With SevenNet-l3i5 (machine-learned potential), we obtain for SrRuPb2O6 (R-3) (remark: without LO-TO splitting) a highest-frequency Γ mode without LO–TO splitting of 607 cm-1.
With DFT-HSE06, we obtain for YScC (P2/m) (+2.4% uniaxial strain along [010], other dimensions held) (remark: without LO-TO splitting) a highest-frequency Γ mode without LO–TO splitting of 544 cm-1.
Calculations on YCo2BSi (I4mm) with SevenNet-l3i5 (machine-learned potential) (remark: without LO-TO splitting) yield a highest-frequency Γ mode without LO–TO splitting of 439 cm-1.
Calculations on RbI (F-43m) with DFT-PBEsol (remark: without LO-TO splitting) yield a highest-frequency Γ mode without LO–TO splitting of 77 cm-1. In experiments on RbI (Fm-3m), the highest zone-centre phonon is 76 cm⁻¹ (film, far-infrared transmission).